First-principles data

* BaBePH [P3m1]: evGW0@r2SCAN theoretical VBM–CBM gap 2.41 eV
* RbK4CuSb2 [R-3m]: vdW-DF3-opt1 electron effective mass m* 0.19 mₑ
* Ba2ZrTaO6 [Fm-3m]: TPSS average volume per atom 14.4 Å³/atom
* Cs2CaS2 [Ibam]: DFT-r2SCAN average volume per atom 38.1 Å³/atom
* Mg3HfTi2Zr3Pd3 [Cmm2]: DFT-HSE06 average volume per atom 19.0 Å³/atom
* Hf3ZrCN3 [I4mm]: PET-OMat-S (machine-learned potential) frequency of the lowest Γ-point optical mode (negative values denote imaginary frequencies) 113.5 1/cm
* RbBe4As3 [P4/mmm]: DFT-r2SCAN m_h* (harmonic average over directions) 0.281 mₑ
* HfTaTi2N4 [Pmmm]: PET-MAD-S 1.6 (machine-learned potential) K_0 252 GPa
* LaRh2Ge2 [I4/mmm]: DFT-PBEsol ρ_ph(300 K) in the ab plane 39.30 μΩ·cm, c-axis resistivity due to electron-phonon scattering at room temperature 14.78 μΩ·cm, electron-phonon coupling constant λ 0.377, conduction-electron mean free path at room temperature 7.474 nm
* Pd4SnBi [F-43m]: r2SCAN+SOC formation energy -0.04 eV per atom
* WC-type MoN [P-6m2]: DFT-HSE06 average volume per atom 9.8 Å³/atom; vs expt.: MoN (P63mc): volume 10.01 Å³/atom (diffraction)
* KBe2BO3F2 [R32]: DFT-PBEsol (remark: without LO-TO splitting) highest Γ-point phonon frequency 1301 1/cm